Computed values

| Compound | Space group | Method | Result | experiment |
|---|---|---|---|---|
| BeLiF3 | R-3c | r²SCAN | bulk modulus 51 GPa | - |
| Sn3PdRu5Mg3 | Imm2 | r²SCAN | formation energy -0.24 eV/atom | - |
| SnPd2Th2 | P4/mbm | GGA-PBEsol | mean linear thermal expansion at 300 K in the full quasi-harmonic approximation by PBEsol 11.0 10⁻⁶/K; share of the other modes' expansion at 300 K that stiffening modes cancel, by PBEsol 0.0 % | - |
| RhKRb2F6 | Fm-3m | GGA-PBE | volume 18.6 Å³/atom | volume 17.48 Å³/atom (diffraction) |
| CrFeBi2O6 | R3 | r²SCAN | density 8.46 g/cm³; energy above competing phases 24 meV/atom; cohesive energy 4.62 eV/atom | - |
| Lu3GeO5N | Cmc2_1 | GGA-PBE | density 8.84 g/cm³; energy above competing phases 82 meV/atom; cohesive energy 6.41 eV/atom | - |
| ZnAg4Pr | R3m | r²SCAN | volume 19.5 Å³/atom | - |
| CaFeO2Cl | C2/m | r2SCAN+U | density 3.32 g/cm³ | - |
| BeLiB | P2_1/m | GGA-PBE | volume 10.4 Å³/atom | - |
| Re5Mo2W | Cmmm | GGA-PBE | density 17.63 g/cm³; energy above competing phases 146 meV/atom; cohesive energy 7.39 eV/atom; states at Fermi level 0.95 per eV per atom | - |
| PtCoV | Imm2 | r²SCAN | formation energy -0.32 eV/atom | - |
| BePbGeO4 | Cm | r²SCAN | volume 13.5 Å³/atom | - |
| LiO3 | P4_2nm | r²SCAN | density 2.03 g/cm³; energy above competing phases 180 meV/atom; cohesive energy 3.12 eV/atom | - |
| Pb3Tl2Se4 | C2/m | r2SCAN+rVV10 | magnetic moment 0.00 μB/atom | - |
| RuFeBa2O6 | R-3m | r2SCAN+U | volume 13.6 Å³/atom | - |
| TiCs2O3 | Cmcm | HSEsol | calculated band gap 5.16 eV | - |
| AlLiNa2H6 | P2_1/c | GGA-PBEsol | formation energy -0.25 eV/atom | - |
| RbSbBr6 | R-3 | r2SCAN+rVV10 | volume 32.5 Å³/atom | - |
| CsLiZrF6 | P312 | r²SCAN | formation energy -3.66 eV/atom | - |
| Co3O4 | Pmma | r²SCAN | calculated least direct gap 0.74 eV | - |
| K2TeO4 | Fd-3m | r²SCAN | density 3.58 g/cm³; energy above competing phases 68 meV/atom; cohesive energy 3.68 eV/atom | - |
| ZnPtPdLi | I4/mmm | r2SCAN+rVV10 | formation energy -0.60 eV/atom | - |
| MgNiO2 | R-3m | r²SCAN | magnetic moment 0.00 μB/atom | - |
| HfAg2Tl2Te4 | C222 | r2SCAN+rVV10 | calculated band gap 1.23 eV | - |
| MgH2F4 | P2_1/c | rev-vdW-DF2 | calculated band gap 7.42 eV | - |
| AlHgLaTe4 | I222 | r²SCAN | formation energy -0.87 eV/atom | - |
| SbTeI | P3m1 | diffusion Monte Carlo on cohesion (with LDA's fixed nodes, against r2SCAN+rVV10) | correction by diffusion Monte Carlo to the cohesive energy -0.20 eV per atom | - |
| RuBa2H4 | P4_2/mnm | r2SCANh | calculated least direct gap 2.20 eV; density 5.19 g/cm³ | - |
| RhBaSb | P2_13 | r²SCAN | volume 29.2 Å³/atom | - |
| Mn3Li3GeAs2 | P-62m | r²SCAN | formation energy -0.40 eV/atom | - |
| ordered Na0.5Li0.5Sb2 | C2/m | HSE | volume 30.1 Å³/atom | - |
| CuLi5As2 | Pmma | HSE | calculated least direct gap 1.45 eV | - |